First-principles data

* Be₄Se₃O (P4̄3m, No. 215), on the lattice of Be4S3O: r²SCAN+rVV10 theoretical lowest direct bandgap 1.975 eV
* Sr₂AuCu (Amm2, No. 38): HSE06 theoretical E_gap 0.00 eV
* MgLaCd₂ (Fm3̄m, No. 225): r2SCAN atomic volume 25.6 Å³ per atom
* Zr₆ZnAg (Pm3̄, No. 200): MACE-MPA-0 (machine-learned potential) v_L (polycrystal) 4.437 km/s, transverse elastic wave velocity in the polycrystal 2.289 km/s, Debye temperature from elastic wave velocities 278.4 K
* BaSr₃Zn₂ (P4mm, No. 99), -1% uniaxial strain along [001]: r2SCAN softest optical mode frequency at q = 0 (negative if unstable) 30.85 cm⁻¹
* KSnBrI₂ (P2₁/m, No. 11): DD-RSH-CAM theoretical E_gap 3.51 eV
* diindium sulfide (In₂S) (P3̄m1, No. 164): HSE06 average DOS within approximately ±0.2 eV of the Fermi level 0.265 states/eV per atom, average Fermi velocity 8.808 10⁵ m/s
* Al₂InP₃ (P6₃22, No. 182), -3.6% biaxial strain in the (10-10) plane: PBEsol (remark: without LO-TO splitting) highest optical phonon frequency at Γ 389 cm⁻¹
* Heusler Co2MnSb (Fm-3m), at 6 GPa: PBEsol+DMFT largest screened d-shell local moment in the paramagnetic phase 3.545 μ_B, largest equal-time local magnetic moment of any d shell 3.689 μ_B
* strontium monotelluride (SrTe) (P6₃/mmc, No. 194), -2.4% uniaxial strain along [11-20]: revPBE0 theoretical E_gap 3.22 eV [measured: unstrained SrTe (Fm-3m): smallest direct gap 3.6 eV (optical spectroscopy)]
* Ag2CdO4 (I41/a): PBEsol VRH shear modulus G 43.44 GPa, Hill Young's modulus E_H 116.2 GPa, c11 179.5 GPa, c12 84.69 GPa, c13 86.68 GPa
* RbInSe (P21/m): WC atomic volume 33.5 Å³ per atom